r²SCAN+D3(BJ)-ATM predicts that monoclinic C22H14N2 (P21/c, #14) (at 6 GPa) has a cell volume per atom of 7.5 Å³ per atom. Experiment gives C22H14N2 (P21/c) at ambient pressure a volume of 9.59 Å³/atom (293 K, diffraction).

r²SCAN+D3(BJ)-ATM predicts that monoclinic C8H8N4O2 (P21/c, #14) (at 1 GPa) has a cell volume per atom of 8.3 Å³ per atom. In experiments on C8H8N4O2 (P21/c) at ambient pressure, the volume is 8.95 Å³/atom (100 K, diffraction).

SevenNet-l3i5 (machine-learned potential) predicts that cubic KHgF3 (Pm-3m, #221) has a cell volume per atom of 19.4 Å³ per atom. Measurements on KHgF3 (Cmmm) find a volume of 17.15 Å³/atom (diffraction).

rev-vdW-DF2 gives trigonal NbPt3S8 (P-3m1, #164) a cell volume per atom of 18.8 Å³ per atom.

SG4 gives PdSe2 (Pa-3) (at 4 GPa) a cell volume per atom of 18.5 Å³ per atom. In experiments on PdSe2 (Pbca) at ambient pressure, the volume is 21.20 Å³/atom (diffraction).

PET-MAD-S 1.6 (machine-learned potential) gives monoclinic ordered Hf0.25Ti0.75Si0.5Ge0.5 (Pm, #6) a cell volume per atom of 16.0 Å³ per atom.

MACE-MPA-0 (machine-learned potential) gives tetragonal Ti2Zr2O (P4/mmm, #123) (+1.6% biaxial strain in the (110) plane) a cell volume per atom of 17.0 Å³ per atom.

PET-OMat-S (machine-learned potential) gives hexagonal PtZn2Al (P63/mmc, #194) a cell volume per atom of 15.9 Å³ per atom.

EAM (force field) gives AgAu2Fe4 (Cmmm) a cell volume per atom of 14.0 Å³ per atom.

PBEsol predicts that rhombohedral PtCo3Ga4 (R3, #146) (no spin) has a cell volume per atom of 12.7 Å³ per atom.

CHGNet 0.3.0 (machine-learned potential) gives hexagonal Ti2PtCuAl2 (P-6m2, #187) a cell volume per atom of 15.2 Å³ per atom.

MACE-MPA-0 (machine-learned potential) predicts that orthorhombic Ta3Ru4Cu (Pmmm, #47) has a cell volume per atom of 15.2 Å³ per atom.

PET-OMAD-S+D3(BJ) (machine-learned potential) predicts that wolframite-type MgWO4 (P2/c, #13) (-0.75% uniaxial strain along [100]) has a cell volume per atom of 10.7 Å³ per atom. In the lab, unstrained MgWO4 (P2/c) shows a volume of 10.98 Å³/atom (diffraction).

PBEsol predicts that rhombohedral Co2AuSn4 (R-3m, #166) (at 10 GPa) has a cell volume per atom of 17.7 Å³ per atom.

PBEsol gives monoclinic Ti2Mo3 (C2/m, #12) a cell volume per atom of 15.4 Å³ per atom.

r2SCAN gives rhombohedral Ti2V2C3 (R3m, #160) (-2% biaxial strain in the (0001) plane) a cell volume per atom of 10.3 Å³ per atom.